Task: estimate the RPBE result for TlPbClI2 (space group P4/mmm) (at 1.5 GPa).
Answer: computed smallest valence-to-conduction band gap at the same k-point 1.443 eV

Q: What does PBE give for Rb2N2O3Se2S (space group Pm) (+0.8% biaxial strain in the (001) plane)?
A: The computed smallest valence-to-conduction band gap at the same k-point is 1.202 eV.

Q: What does HSE06 give for Ba2TiSnO6 (space group P4/mmm) (-2.4% biaxial strain in the (100) plane)?
A: The computed smallest valence-to-conduction band gap at the same k-point is 3.519 eV.

Q: What does HSE06 give for Ga2PSb (space group P-4m2) (on the lattice of Ga2AsSb)?
A: The computed smallest valence-to-conduction band gap at the same k-point is 0.650 eV.

Task: estimate the PBE result for rhombohedral Cd<sub>7</sub>S<sub>6</sub>Se (space group #160).
Answer: computed smallest valence-to-conduction band gap at the same k-point 0.671 eV

Q: What does HSE06 give for tetragonal strontium dioxide (space group #139) (at p = 4 GPa)?
A: The computed smallest valence-to-conduction band gap at the same k-point is 4.690 eV.

Q: What does PBEsol give for NaYZr2O6 (space group Pmm2)?
A: The computed smallest valence-to-conduction band gap at the same k-point is 3.478 eV.

Q: What does HSE06@PBE give for rhombohedral CaSrNF (space group #160)?
A: The computed smallest valence-to-conduction band gap at the same k-point is 2.973 eV.

Q: What does PBE give for tetragonal La<sub>2</sub>BiF<sub>2</sub>Cl (space group #99)?
A: The computed smallest valence-to-conduction band gap at the same k-point is 0.234 eV.

Task: estimate the optB88-vdW result for orthorhombic barium hafnium titanium oxide BaHfTi<sub>2</sub>O<sub>7</sub> (space group #74).
Answer: computed smallest valence-to-conduction band gap at the same k-point 2.595 eV

Q: What does PBE0 give for ZrTiO4 (space group I-4m2)?
A: The computed smallest valence-to-conduction band gap at the same k-point is 4.738 eV.
As measured, ZrTiO4 (alloy, Pbcn) has a band gap of 3.65 eV (diffuse reflectance at room temperature).

Q: What does HSE06@PBE give for monoclinic indium gallium aluminum nitride InGa<sub>3</sub>Al<sub>2</sub>N<sub>6</sub> (space group #8) (uniaxial strain ε = -1% along [010])?
A: The computed smallest valence-to-conduction band gap at the same k-point is 3.021 eV.

Q: What does PBE0@PBE give for orthorhombic gallium aluminum arsenide Ga<sub>2</sub>AlAs<sub>3</sub> (space group #44) (under biaxial strain of +1% in the (001) plane)?
A: The computed smallest valence-to-conduction band gap at the same k-point is 2.160 eV.

Task: estimate the PBE result for orthorhombic YHfNO<sub>2</sub> (space group #51).
Answer: computed smallest valence-to-conduction band gap at the same k-point 1.046 eV

Q: What does PBE give for orthorhombic CuGaAsBr (space group #24) (at the lattice parameters of CuGaAsCl)?
A: The computed smallest valence-to-conduction band gap at the same k-point is 0.397 eV.

Q: What does mBJ give for monoclinic Zr<sub>3</sub>GeO<sub>8</sub> (space group #8)?
A: The computed smallest valence-to-conduction band gap at the same k-point is 4.976 eV.

Task: estimate the PBE0@PBE result for monoclinic indium gallium aluminum phosphide InGa<sub>2</sub>Al<sub>3</sub>P<sub>6</sub> (space group #6).
Answer: computed smallest valence-to-conduction band gap at the same k-point 2.857 eV

Task: estimate the GW (G0W0@PBE) result for vacancy-ordered double perovskite potassium hexachlorotitanate(IV).
Answer: computed smallest valence-to-conduction band gap at the same k-point 4.635 eV

Task: estimate the HSE06 result for LaNbO4 (space group Pmc21).
Answer: computed smallest valence-to-conduction band gap at the same k-point 4.338 eV
When LaNbO4 (C2/c) is measured, the optical gap is 4.35 eV (from a fit that allows for excitons, at an unstated temperature, by diffuse reflectance, on a powder).

Q: What does GLLB-SC give for rhombohedral Li<sub>9</sub>P<sub>2</sub>N (space group #166) (+3% biaxial strain in (10-10), no Poisson relaxation)?
A: The computed smallest valence-to-conduction band gap at the same k-point is 2.783 eV.

Q: What does PBE0@PBE give for cubic strontium calcium molybdenum oxide Sr<sub>2</sub>CaMoO<sub>6</sub> (space group #225)?
A: The computed smallest valence-to-conduction band gap at the same k-point is 4.611 eV.
Measurements on Sr2CaMoO6 (P21/c) find a band gap of 2.7 eV (powder, diffuse reflectance).

Q: What does PBE0@PBE give for orthorhombic lanthanum tungsten oxide La<sub>2</sub>WO<sub>6</sub> (space group #19) (uniaxial strain ε = +2% along [010])?
A: The computed smallest valence-to-conduction band gap at the same k-point is 5.912 eV.

Task: estimate the PBEsol result for delta-H<sub>3</sub>AlO<sub>3</sub> (under biaxial strain of -1% in the (001) plane).
Answer: computed smallest valence-to-conduction band gap at the same k-point 5.761 eV

Q: What does HSE06@PBE give for cubic NaTaO3 (space group Pm-3m) (+1% biaxial strain in the (001) plane)?
A: The computed smallest valence-to-conduction band gap at the same k-point is 4.851 eV.
In experiments on unstrained NaTaO3 (orthorhombic perovskite, Pnma), the band gap is 4.0 eV.